{"compound": "Bi₂OSe₂", "space_group": "P4/nmm, tetragonal", "method": "PET-OMat-S+D3(BJ) (machine-learned potential)", "volume [Å³ per atom]": 23.8}
{"compound": "Ba2S3", "space_group": "I41md", "system": "+1.5% uniaxial strain along [001]", "method": "SevenNet-0+D3(BJ) (machine-learned potential)", "volume [Å³ per atom]": 28.6}
{"compound": "Sr₂TiSnO₆ (strontium titanium tin oxide)", "space_group": "P4/mmm, tetragonal", "system": "P4/mmm configuration, 67% heteroatomic pairs", "method": "rigid-ion Morse (force field)", "volume [Å³ per atom]": 12.8}
{"compound": "Sr₃ZrOsO₇ (strontium zirconium osmium oxide)", "space_group": "I4mm, tetragonal", "method": "SevenNet-0 (machine-learned potential)", "volume [Å³ per atom]": 14.7}
{"compound": "MgTi₂O₄ (magnesium titanium oxide)", "space_group": "Fd3̄m, cubic", "system": "10 GPa", "method": "SCAN", "volume [Å³ per atom]": 10.3}
{"compound": "Pb2ZrSnO6", "space_group": "R3m", "system": "-1.6% biaxial strain in the (0001) plane", "method": "LDA", "volume [Å³ per atom]": 13.6}
{"compound": "Ba₂ZrSnO₆ (barium zirconium tin oxide)", "space_group": "P4/mmm, tetragonal", "system": "P4/mmm configuration, 33% heteroatomic pairs", "method": "PBEsol", "volume [Å³ per atom]": 14.4}
{"compound": "sodium iodide", "space_group": "Fm3̄m, cubic", "method": "LDA", "volume [Å³ per atom]": 31.1, "experiment": "volume = 33.90 Å³/atom (diffraction)"}
{"compound": "zirconium orthosilicate", "space_group": "Cmmm, orthorhombic", "method": "PBE", "volume [Å³ per atom]": 10.5, "experiment": "ZrSiO4 (I41/amd): volume = 10.93 Å³/atom (diffraction)"}
{"compound": "Cu₃Bi intermetallic", "space_group": "Fm3̄m, cubic", "method": "PBEsol", "volume [Å³ per atom]": 15.6}
{"compound": "hydrogen", "space_group": "Cmce, orthorhombic", "method": "rev-vdW-DF2", "remark": "doubtful", "volume [Å³ per atom]": 11.8}
{"compound": "CoV₂O₄ (cobalt vanadium oxide)", "space_group": "I4₁/amd, tetragonal", "method": "PBE+U", "volume [Å³ per atom]": 11.2}
{"compound": "HfZrSe4", "space_group": "R-3m", "method": "PET-OMat-S (machine-learned potential)", "volume [Å³ per atom]": 22.3}
{"compound": "gallium(III) nitride", "space_group": "P6̄m2, hexagonal", "method": "PBE", "volume [Å³ per atom]": 10.4, "experiment": "GaN (P63mc): volume = 11.52 Å³/atom (diffraction)"}
{"compound": "Ni₃In₂Sb₂ (nickel indium antimonide)", "space_group": "C2/m, monoclinic", "method": "PET-OMAD-S (machine-learned potential)", "volume [Å³ per atom]": 17.6}
{"compound": "TiMoCSn", "space_group": "Pmm2", "method": "PBEsol", "volume [Å³ per atom]": 17.3}